Computed values

Q: What does r²SCAN+D3(BJ) give for AlGa3P4 [P-4m2, No. 115]?
A: The calculated widest DOS gap near the Fermi level EF is 1.860 eV and the calculated E_gap (HOMO-LUMO) is 1.860 eV.

Q: What does LDA give for molybdenite (MoS2) [P6_3/mmc, No. 194]?
A: The calculated widest DOS gap near the Fermi level EF is 0.738 eV and the calculated E_gap (HOMO-LUMO) is 0.738 eV.

Task: estimate the PBE result for Cd(Ga) in zinc-blende GaP (1 in 16).
Answer: calculated widest DOS gap near the Fermi level EF 1.391 eV and calculated E_gap (HOMO-LUMO) 0.000 eV
Experiment gives undoped GaP (zinc blende, F-43m) a band gap of 2.26 eV (indirect).

Task: estimate the HSE06 result for GaInSe2 [R3m, No. 160].
Answer: calculated widest DOS gap near the Fermi level EF 1.116 eV and calculated E_gap (HOMO-LUMO) 1.116 eV

Task: estimate the LDA result for SiGe [P1, No. 1].
Answer: calculated widest DOS gap near the Fermi level EF 0.470 eV and calculated E_gap (HOMO-LUMO) 0.470 eV
In the lab, Si0.5Ge0.5 (alloy, amorphous) shows an optical gap of 1.45 eV (film, hydrogenated a-Si,Ge:H, about 50 at.% Ge, glow discharge, Tauc plot).

Q: What does LDA give for Sc(Hf) (next to 6 S) in Hf2S3Se [P3m1, No. 156] (under -1.5% of biaxial strain in the (0001) plane, 1 in 8)?
A: The calculated widest DOS gap near the Fermi level EF is 0.238 eV and the calculated E_gap (HOMO-LUMO) is 0.000 eV.

Q: What does HSE06@PBE give for Al5GaAs4Sb2 [P1, No. 1]?
A: The calculated widest DOS gap near the Fermi level EF is 1.456 eV and the calculated E_gap (HOMO-LUMO) is 1.456 eV.

Q: What does r²SCAN+D3(BJ)-ATM give for NaZnP [P4/nmm] (under +3% of biaxial strain in the (001) plane)?
A: The calculated widest DOS gap near the Fermi level EF is 0.749 eV and the calculated E_gap (HOMO-LUMO) is 0.749 eV.

Q: What does HSE06 give for In3PAs2 [I-4m2, No. 119] (under -1.5% of biaxial strain in the (001) plane)?
A: The calculated widest DOS gap near the Fermi level EF is 0.839 eV and the calculated E_gap (HOMO-LUMO) is 0.839 eV.
When unstrained In3PAs2 (alloy, F-43m) is measured, the band gap is 0.7 eV (0 K, transmission edge and photoluminescence).

Task: estimate the PBE result for Zr(Sc) in AlScSb2 [R3m, No. 160] (1 in 7).
Answer: calculated widest DOS gap near the Fermi level EF 0.758 eV and calculated E_gap (HOMO-LUMO) 0.000 eV

Q: What does PBE+D3(BJ) give for Mo3WS3Se5 [P3m1, No. 156]?
A: The calculated widest DOS gap near the Fermi level EF is 0.335 eV and the calculated E_gap (HOMO-LUMO) is 0.335 eV.

Task: estimate the r2SCAN result for As(Te) (6-fold site) in a sheet of Sb2SeTe2 (25% As).
Answer: calculated widest DOS gap near the Fermi level EF 0.789 eV and calculated E_gap (HOMO-LUMO) 0.000 eV